{"formula": "Hf1 S2 Se2 Sn1", "sg": "P3m1", "xc": "PBE+D3(BJ)", "volume [Å³ per atom]": 23}
{"formula": "Nb2O5", "sg": "I4/mmm", "xc": "SevenNet-l3i5 (machine-learned potential)", "volume [Å³ per atom]": 20, "experiment": "Nb2O5 (C2/c): volume = 11.91 Å³/atom (diffraction)"}
{"formula": "Mn1 Ni2 P1", "sg": "Fm-3m", "xc": "MACE-MPA-0 (machine-learned potential)", "volume [Å³ per atom]": 12}
{"formula": "Au4 Cr1", "sg": "I4/m", "case": "-0.5% uniaxial strain parallel to [100]", "xc": "MACE-MPA-0 (machine-learned potential)", "volume [Å³ per atom]": 18}
{"formula": "cerium vanadate (CeVO4)", "sg": "I41/amd", "xc": "DFT (PBE)", "volume [Å³ per atom]": 15, "experiment": "volume = 14.83 Å³/atom (diffraction)"}
{"formula": "Al1 Bi2 Ga1", "sg": "P-4m2", "case": "-2% uniaxial strain parallel to [001]", "xc": "PET-OMat-S+D3(BJ) (machine-learned potential)", "volume [Å³ per atom]": 32}
{"formula": "Ga2 Ge1 S4", "sg": "R-3m", "case": "P = 8 GPa", "xc": "DFT-LDA", "volume [Å³ per atom]": 16}
{"formula": "PdRuNi2Ge2Si2", "sg": "Pm", "case": "at 20 GPa", "xc": "DFT (PBE)", "volume [Å³ per atom]": 13}
{"formula": "titanium carbide (TiC)", "sg": "R3m", "xc": "GFN1-xTB (tight binding)", "remark": "doubtful: it relaxed to a cell whose proportions differ from the given one's by over 8%", "volume [Å³ per atom]": 13, "experiment": "TiC (Fm-3m): volume = 10.13 Å³/atom (diffraction)"}
{"formula": "Eu3 O2 S1", "sg": "P-3m1", "xc": "DFT (PBEsol)", "volume [Å³ per atom]": 18}
{"formula": "zinc-blende gallium nitride", "sg": "F-43m", "case": "biaxially strained by +1.6% in the (001) plane", "xc": "DFT (PBEsol)", "volume [Å³ per atom]": 12, "experiment": "unstrained GaN (P63mc): volume = 11.52 Å³/atom (diffraction)"}
{"formula": "Ge1 Hf1 Ni1 Si1", "sg": "Pmn21", "xc": "PET-OMat-S (machine-learned potential)", "volume [Å³ per atom]": 15}